Compound	Symmetry	Case	Theory	Remark	Result	measured
hexagonal CdS	P63mc, no. 186	-	PET-OMat-S (machine-learned potential)	-	c44 15.76 GPa; Hill-averaged Poisson ratio 0.349; aggregate compressional wave velocity VP 4.111 km s⁻¹; polycrystalline transverse sound velocity 1.982 km s⁻¹; Debye temperature from elastic wave velocities 223.4 K	CdS (hexagonal, P63mc): Poisson's ratio 0.38 (polycrystal, 293 K); CdS (wurtzite, P63mc): longitudinal speed of sound 4.24 km/s, transverse speed of sound 1.84 km/s, Debye temperature 220 K
monoclinic HfWO4	Pc, no. 7	-	r2SCAN	-	DOS near EF (about ±0.4 eV) 0.343 states/eV per atom	-
Ta2ZrSi6	C222	-	optB86b-vdW	doubtful: it includes the strain energy of another functional's geometry	ΔHf -0.50 eV/atom	-
CsCl-type RbBr	-	-	PBE	doubtful: it includes the strain energy of another functional's geometry	total energy with respect to the NaCl-type structure 59.26 meV atom⁻¹	-
hexagonal WMoS2Se2	P-6m2, no. 187	-	r2SCAN	-	directionally averaged hole effective mass (harmonic mean) 0.715 m₀	-
willemite-II Si3N4	-	+1% equibiaxial strain in (111), other strain components zero	GFN1-xTB (tight binding)	-	computed direct gap Eg,dir 5.003 eV	unstrained Si3N4 (cubic spinel, Fd-3m): band gap 4.8 eV (powder, soft X-ray absorption and emission spectroscopy)
Ti2Ta3C3Sn2	P3m1	-	PBE	-	DOS near EF (about ±0.2 eV) 0.758 states/eV per atom; near-EF spin polarization 29.42 %; highest spin magnetic moment among all atomic sites 0.810 μB	-
rhombohedral LiAgF2	R-3m, no. 166	-	SevenNet-0+D3(BJ) (machine-learned potential)	-	total energy with respect to the I-42d structure -42.50 meV atom⁻¹	-
InSe	-	sheet	r2SCAN	-	electron affinity (EA) 3.62 eV	-
tetragonal CaIn2Si2	P4mm, no. 99	+0.5% strain applied along the [001] axis	PBE+D4	-	mean atomic volume 27.3 Å³ per atom	-
cubic MgTe	Fm-3m, no. 225	-	HSE06	-	computed VBM–CBM gap 1.09 eV	MgTe (F-43m): band gap 3.6 eV
ZrTiO4	I-4m2	-	GW (G0W0 from PBE)	-	computed VBM–CBM gap 3.75 eV	ZrTiO4 (alloy, Pbcn): band gap 3.65 eV (diffuse reflectance at room temperature)